Computed values

When CaReB4 in Cmmm is calculated with GGA-PBE, the ΔH_f is -0.38 eV/atom.
When HfCu in P21/m is calculated with GGA-PBE, the ΔH_f is -0.12 eV/atom.
When GaTaO4 in Cmmm is calculated with GGA-PBEsol, the density ρ is 7.98 g cm⁻³.
We ran HSE on actinium oxybromide (AcOBr) in P4/nmm and found that its computed E_g^dir is 5.37 eV.
We ran r²SCAN+U on Ba2CoSbO6 in P4/mbm and found that its magnetization M is 0.00 μB/atom.
When elpasolite Cs2KCrF6 is calculated with r²SCAN+U, the computed E_g^dir is 4.21 eV.
We ran GGA-PBE on copper cobalt tin sulfide (Cu2CoSnS4) in I-42m and found that its average volume per atom is 19.7 Å^3/atom. Experimentally, Cu2CoSnS4 (I-42m) has a volume of 19.63 Å³/atom (diffraction).
When BeAl2VO6 in Pna21 is calculated with r²SCAN+U, the average volume per atom is 8.7 Å^3/atom.
We ran HSE on pyrochlore cadmium osmate and found that its average volume per atom is 12.0 Å^3/atom.
We ran r²SCAN+rVV10 on aluminum thiophosphate (AlPS4) in P222 and found that its magnetization M is 0.00 μB/atom.
When CuZn2InS4 in P-4m2 is calculated with HSE, the magnetization M is 0.00 μB/atom.
When AgAu2In2 in P-3m1 is calculated with r²SCAN, the magnetization M is 0.00 μB/atom.
We ran r²SCAN on Li2NpSe3 in Cmmm and found that its density ρ is 5.46 g cm⁻³, its energy relative to competing phases is -4 meV atom⁻¹ and its energy of cohesion is 4.07 eV/atom.
When Rb3LaF6 in P21/c is calculated with r²SCAN, the magnetization M is 0.00 μB/atom.
When Ir2SbS3 in P21 is calculated with HSE, the computed energy gap is 0.00 eV.
When cesium hexafluorohafnate (Cs2HfF6) in Fm-3m is calculated with r²SCAN, the average volume per atom is 21.8 Å^3/atom. When Cs2HfF6 (P-3m1) is measured, the volume is 19.65 Å³/atom (diffraction).
When ZrMnIr2 in Fm-3m is calculated with GGA-PBEsol (remark: metallic, and in good metals electrons carry most of the heat), the Debye sound velocity is 2.39 km/s, the longitudinal sound velocity along the fastest direction is 5.13 km/s, the lowest elastic wave velocity along any direction is 1.45 km/s, the Z_ac (polycrystalline) is 65.7 MRayl and the amorphous limit of the lattice thermal conductivity at 300 K from the Cahill model is 0.74 W/(m·K).
When calcium manganite (CaMnO3) in Fddd is calculated with r²SCAN+U, the site magnetic moment (max.) is 2.65 Bohr magnetons, the saturation magnetisation μ_0M_s is 0.00 T and the energetic preference for ferromagnetism over the lowest-lying alternative ordering is -15 meV per magnetic atom. When CaMnO3 (orthorhombic perovskite, Pnma) is measured, the ordered moment is 2.75 μB (for Mn).
We ran r²SCAN+U on Ba3Fe3O6(BO3)2 in R-3m and found that its ΔH_f is -2.20 eV/atom.
When MnCoGe2 in Pmn21 is calculated with GGA-PBE, the density ρ is 7.63 g cm⁻³, the energy relative to competing phases is 67 meV atom⁻¹, the energy of cohesion is 4.19 eV/atom and the Fermi-level density of states is 0.51 per eV per atom.
When ordered NaCuSe0.75S0.25 in P-6m2 is calculated with DD-r²SCANH with spin-orbit coupling, the computed energy gap is 1.28 eV.
When FeNiAs in P4/nmm is calculated with r²SCAN, the site magnetic moment (max.) is 2.83 Bohr magnetons, the saturation magnetisation μ_0M_s is 0.00 T, the absolute DOS spin polarization at E_F is 0.0 % and the energetic preference for ferromagnetism over the lowest-lying alternative ordering is -106 meV per magnetic atom.
When Fe2Mo2O10H3 in P-1 is calculated with r²SCAN+U, the ΔH_f is -1.62 eV/atom.
When TlBa2SbO6 in P-3m1 is calculated with r²SCAN, the magnetization M is 0.00 μB/atom.
When TlBCl4 in P-421c is calculated with r²SCAN, the density ρ is 3.57 g cm⁻³ and the energy of cohesion is 3.41 eV/atom.
When LiNi3O6 in R3 is calculated with r²SCAN, the site magnetic moment (max.) is 0.70 Bohr magnetons, the saturation magnetisation μ_0M_s is 0.14 T, the absolute DOS spin polarization at E_F is 100 % and the energetic preference for ferromagnetism over the lowest-lying alternative ordering is 45 meV per magnetic atom.
We ran HSE on CoFe2CrO6 in R3 and found that its site magnetic moment (max.) is 3.95 Bohr magnetons, its saturation magnetisation μ_0M_s is 0.85 T and its energetic preference for ferromagnetism over the lowest-lying alternative ordering is -85 meV per magnetic atom.
When CaVSiO5 in Cc is calculated with r²SCAN, the magnetization M is 0.00 μB/atom.
We ran r²SCAN on NaPtPb in Pnma and found that its ΔH_f is -0.35 eV/atom.
When NH3Se2Br2 in P-1 is calculated with r²SCAN+D4, the average volume per atom is 18.3 Å^3/atom.
When cadmium disulfate (CdS2O7) in C2 is calculated with r²SCAN, the density ρ is 3.42 g cm⁻³, the energy relative to competing phases is 16 meV atom⁻¹ and the energy of cohesion is 4.09 eV/atom.
When LiWF4 in Cmmm is calculated with r²SCAN+U, the site magnetic moment (max.) is 1.48 Bohr magnetons, the saturation magnetisation μ_0M_s is 0.48 T and the energetic preference for ferromagnetism over the lowest-lying alternative ordering is 0.9 meV per magnetic atom.